DFT results

SnSi3 (C2) by r2SCAN meta-GGA -> volume 24.1 Å³/atom
CoTe2 (Pa-3) by r²SCAN+rVV10 -> volume 21.2 Å³/atom; vs experiment: CoTe2 (Pnnm): volume 21.60 Å³/atom (diffraction)
AuAsO3 (Pnna) by r2SCAN meta-GGA -> shear modulus 6 GPa, Young's modulus 16 GPa
TiCu3P2 (P-3m1) by r²SCAN+rVV10 -> net moment 0.00 μB/atom
Li2Lu3HfTa2O11N (P1) by r2SCAN meta-GGA -> energy of formation -3.22 eV/atom
MgNb2N4 (P4_122) by r2SCAN meta-GGA -> net moment 0.00 μB/atom
RbK5Si6B18 (11-20) (P3m1) by r2SCAN meta-GGA -> work function 3.40 eV
MgGeTeO6 (P4_2nm) by r²SCAN+U+rVV10 -> density 5.79 g/cm³
SrLa4Ni2N5 (I4/mmm) by r2SCAN meta-GGA (remark: the magnetic order is undecided) -> largest atomic moment 0.36 μB, magnetisation 0.06 T, size of the spin polarisation at Fermi level 94 %, lead of parallel spins over the best other order -1 meV per magnetic atom
Ba3Nb2O7 (I4/mmm) by r2SCAN meta-GGA -> net moment 0.00 μB/atom
Zn3(PO4)2 (Aea2) by r2SCAN meta-GGA -> bulk modulus 81 GPa
Be2CON2 (Pmc2_1), element: C, hole: whole by r²SCAN, with a whole hole -> first inflection of the C K edge with a whole hole 286.4 eV, first peak of the C K edge with a whole hole 286.8 eV, cross-section at the first peak of the C K edge with a whole hole 3.724 Mb, tallest peak of the C K edge with a whole hole 286.8 eV
Y2Ni2S5 (Cmc2_1) by r²SCAN+rVV10 -> net moment 0.00 μB/atom
orthorhombic GeS2 by DD-r²SCANH with spin-orbit coupling -> excess of the least direct gap over the band gap by DD-r2SCANH 0.07 eV
CaF2-type PtGa2 by DFT (PBEsol) -> net moment 0.00 μB/atom
BaYAuSe3 (Cmcm) by r²SCAN+rVV10 -> computed band gap 1.50 eV
Sr2NbMoO6 (I4/m) by HSE06 hybrid DFT -> energy of formation -2.74 eV/atom
ZnAl2GeSe6 (P-31m) by r²SCAN+rVV10 -> energy of formation -0.60 eV/atom
Ba(O2)Cl (P-4m2) by HSE06 hybrid DFT -> computed least direct gap 2.34 eV, computed band gap with spin-orbit coupling 2.15 eV
AgInAsO5 (P-1) by r²SCAN+rVV10 -> volume 13.0 Å³/atom
Ta2VNi6Ga3 (P6_3/mmc) by r2SCAN meta-GGA -> density 10.36 g/cm³, energy above competing phases 21 meV/atom, cohesive energy 5.11 eV/atom, states at Fermi level 0.58 per eV per atom
Lu6CdSnO12 (R3) by HSE06 hybrid DFT -> energy of formation -3.08 eV/atom
Zn2GeN2 (P3m1) by r2SCAN meta-GGA -> energy of formation 0.12 eV/atom
CaGeO3 garnet by r2SCAN meta-GGA -> energy of formation -2.54 eV/atom; vs experiment: CaGeO3 (triclinic, P-1): formation enthalpy -1285.3 kJ/mol (298 K)
K10MgSc8GeS20 (010) (P2/m) by r2SCAN meta-GGA (remark: may be polar) -> surface energy 0.38 J/m2
CaC2 (P2/m) by r2SCAN meta-GGA -> energy of formation -0.04 eV/atom; vs experiment: CaC2 (C11, I4/mmm): formation enthalpy -59.8 kJ/mol (298 K)
Mn3Co6Ge2P (Cmcm) by r2SCAN meta-GGA -> shear modulus 97 GPa, Young's modulus 250 GPa
MgCd2Ge3P6 (I-42d) by HSE06 hybrid DFT -> volume 22.3 Å³/atom
Li2SiO3 (100) (Cmc2_1) by r2SCAN meta-GGA -> surface energy 0.69 J/m2
pyroxene CaNiGe2O6 by HSE06 hybrid DFT -> computed least direct gap 4.32 eV
Sc2GeS5 (C2/c) by r²SCAN+rVV10 -> volume 20.9 Å³/atom
HgTa4O11 (Ima2) by HSEsol -> energy of formation -2.67 eV/atom